First-principles data

PBE0 run on AuSe [C2/m, no. 12] finished: average volume per atom = 27.7 A^3/atom [experiment: volume = 23.02 Å³/atom (diffraction)]
revPBE+D3 run on antifluorite Mg2Sn [Fm-3m] finished: formation energy = -0.15 eV per atom [experiment: formation enthalpy = -76.57 kJ/mol (antifluorite, 300 K)]
MS2 run on Pb4(BO3)2(SO4) [P2_1/c, no. 14] finished: formation energy = -1.64 eV per atom
r2SCAN-L run on B6P [R-3m, no. 166] finished: formation energy = -0.31 eV per atom [experiment: formation enthalpy = -129.7 kJ/mol (298 K, from white phosphorus; uncertainty up to 25 kcal/mol; assumed Debye temperature used, vapour equilibrium)]
optB86b-vdW run on Na2B8O13 [P2_1/c, no. 14] finished: average volume per atom = 10.4 A^3/atom [experiment: volume = 10.47 Å³/atom (diffraction)]
HSE06+D3 run on alpha-Li2O finished: elastic modulus C33 = 242 GPa, elastic modulus C44 = 77.8 GPa, elastic modulus C66 = 77.8 GPa [experiment: C44 = 59 GPa (300 K, inelastic neutron scattering)]
HSE06+D3 run on CsNbB2O6 [Pmn2_1, no. 31] finished: calculated band gap = 4.91 eV
r2SCAN+rVV10 run on dimorphite (As4S3) [Pnma] finished: E_coh = 3.19 eV per atom
vdW-DF2 run on hashemite (BaCrO4) finished: average volume per atom = 16.6 A^3/atom [experiment: volume = 15.38 Å³/atom (diffraction)]
DFT-PBEsol run on hcp Mg finished: lattice constant a = 3.175 angstrom, c-axis length = 5.157 angstrom [experiment: a = 3.209, c = 5.209 Å (hcp, 300 K)]
HSEsol run on EuCdGeS4 [Ama2, no. 40] finished: calculated smallest direct gap = 2.05 eV [experiment: band gap = 2.5 eV]
rev-vdW-DF2 run on B2 TiNi [Pm-3m, no. 221] finished: bulk modulus = 169 GPa [experiment: bulk modulus = 140 GPa (B2)]
RPBE run on V2GeC [P6_3/mmc, no. 194] finished: lattice constant a = 3.023 angstrom, c-axis length = 12.306 angstrom [experiment: a = 2.999, c = 12.242 Å (293 K, powder XRD)]
PBE+D3 run on alpha-WB [I41/amd] finished: isotropic shear modulus = 219 GPa, E (polycrystalline average) = 546 GPa, polycrystalline Poisson's ratio ν = 0.248, elastic modulus C11 = 590 GPa, elastic modulus C12 = 246 GPa, elastic modulus C13 = 241 GPa [experiment: WB (β, orthorhombic Bf CrB-type, Cmcm): Young's modulus = 608 GPa]
AM05 run on orthorhombic PdSe2 finished: calculated band gap = 0.20 eV [experiment: band gap = 0.49 eV (layered pentagonal, 300 K, photoconductor spectral response)]
hybrid DFT (HSE06) run on wurtz-stannite Cu2CdSiS4 finished: average volume per atom = 19.5 A^3/atom [experiment: volume = 19.24 Å³/atom (diffraction)]